Ge3SSeTe [Imm2] | revPBE | cell volume per atom 25 Å³/atom
CuAl7 [#187] | PBEsol | cell volume per atom 16 Å³/atom
Co2WMoO8 [#3] | HSE03 | magnetic moment per atom 0.5 μ_B/atom
CaSnMoO6 [#149] | PBE | electron effective mass 0.79 m_0
Pb3SiS8 [R-3m] | LDA | calculated band-gap energy 0.0 eV
TaVO5 [Pmn21] | SCAN | cell volume per atom 13 Å³/atom [observed: TaVO5 (Pnma): volume 16.19 Å³/atom (diffraction)]
PbCaZr2O6 [#65] | MACE-MPA-0 (machine-learned potential) | G_Hill 75.66 GPa | modulus of elasticity (Hill average) 194.4 GPa | Poisson's ratio (Hill) 0.284 | speed of sound (longitudinal, polycrystalline) 6.386 km s⁻¹ | vt (polycrystal) 3.505 km s⁻¹ | Debye characteristic temperature from elastic data 480.7 K
Ga5AlP3As3 [#25], +2% uniaxial deformation along [001] | PET-OMat-S (machine-learned potential) | cell volume per atom 22 Å³/atom
HfWN2 [#164] | PBEsol | cell volume per atom 11 Å³/atom
HfSnS2Se2 [#6], +2.4% biaxial strain parallel to (100), zero out-of-plane strain | PBE+D3(BJ) (remark: doubtful) | maximum distance from S to its first-shell neighbors 2.840 Å
AgCuCl2 [#156] | r2SCAN | harmonic mean of the directional hole effective masses 1.212 m_0
MnFe2Co [#12] | SevenNet-0 (machine-learned potential) (remark: doubtful: it relaxed to a cell whose proportions differ from the given one's by over 8%) | lowest zone-centre optic mode frequency (negative when imaginary) -74.82 cm-1
CoNiSn [#156] | PBEsol | magnetic moment per atom 0.2 μ_B/atom
Fe2PtPdNi2 [#10], applied [001]–[010] shear of +1.5% | PBE | mean NN distance 2.517 Å | shortest bond length from Pt to its first coordination sphere 2.656 Å | maximum distance from Pt to its first-shell neighbors 2.690 Å
MgO (magnesium oxide), +1.5% axial strain along [110] at fixed cross-section | PBE | electron effective mass 0.33 m_0
Hf2Ti2S4TeSe3, 2D sheet | rSCAN (remark: doubtful) | valence band maximum below the vacuum level 5.7 eV
Ag2Se [Fm-3m], +1.2% biaxial strain in the (001) plane | r2SCAN | cell volume per atom 22 Å³/atom [observed: unstrained Ag2Se (P212121): volume 19.80 Å³/atom (diffraction)]
SbVS4 [#156] | LDA | DOS near EF (about ±0.2 eV) 0.526 states/eV per atom | spin polarisation in the vicinity of the Fermi level 35.27 % | largest local magnetic moment (spin contribution) 0.948 μB
InGaS2, 2D sheet, at the lattice parameters of InGaSe2 | PET-OMAD-S+D3(BJ) (machine-learned potential) (remark: without LO-TO splitting) | ω_max(Γ) 300 cm-1
Ag5NiSn2 [Pmm2] | vdW-DF2 | cell volume per atom 21 Å³/atom
CsAuSe [Cmcm], +0.75% biaxial strain in the (001) plane | MACE-MPA-0 (machine-learned potential) | cell volume per atom 39 Å³/atom [observed: unstrained CsAuSe (Cmcm): volume 35.34 Å³/atom (diffraction)]
SnSi5C6 [#156] | PBE | lowest zone-centre optic mode frequency (negative when imaginary) 91.01 cm-1
tetragonal pentatantalum trisilicide, initial space group I4/mcm | PBEsol | theoretical density 13.15 g/cm^3 | mean NN distance 2.550 Å | a-axis lattice constant 6.502 Å | lattice parameter c 11.82 Å | closest interatomic contact involving tantalum 2.549 Å [observed: density 13.06 g/cm³ (given as specific gravity), a = 6.513 Å (T2, tetragonal)]
YAg3B [#221] | PET-OMat-S (machine-learned potential) | B0 97 GPa
ZnSn3O4 [#107], -1% uniaxial deformation along [001] | HSEsol | calculated band-gap energy 1.9 eV
TaSi5C6 [P3m1] | GFN1-xTB (tight binding) | lowest zone-centre optic mode frequency (negative when imaginary) 63.97 cm-1
Ag2CuAl [P3m1] | MACE-MPA-0 (machine-learned potential) | cell volume per atom 16 Å³/atom
Nb2Zr2N3 [#139], +1.2% uniaxial deformation along [110] | PBE | cell volume per atom 13 Å³/atom
stannite-type copper manganese tin sulfide | PBE | theoretical density 4.305 g/cm^3 | mean NN distance 2.350 Å | a-axis lattice constant 5.513 Å | lattice parameter c 10.89 Å | ⟨d⟩ from the Mn site to its 4 NNs 2.400 Å [observed: density 4.32 g/cm³ (tetragonal, X-ray density), a = 5.518, c = 10.807 Å (polycrystal)]
SnSi3 [#115], -1.5% (001) biaxial strain | PBE | lowest zone-centre optic mode frequency (negative when imaginary) 95.47 cm-1
CoFe [#166] | PBEsol | theoretical density 8.711 g/cm^3 | mean NN distance 2.484 Å | a-axis lattice constant 2.499 Å | lattice parameter c 12.13 Å | ⟨d⟩ from the Co site to its 12 NNs 2.492 Å [observed: CoFe (phase not stated): density 8.3 g/cm³ (Permendur, nominal 50% Co)]
Mo2Co [Fm-3m] | PBE (remark: not the ground state) | a-axis lattice constant 5.734 Å | theoretical density 8.839 g/cm^3 | mean NN distance 2.483 Å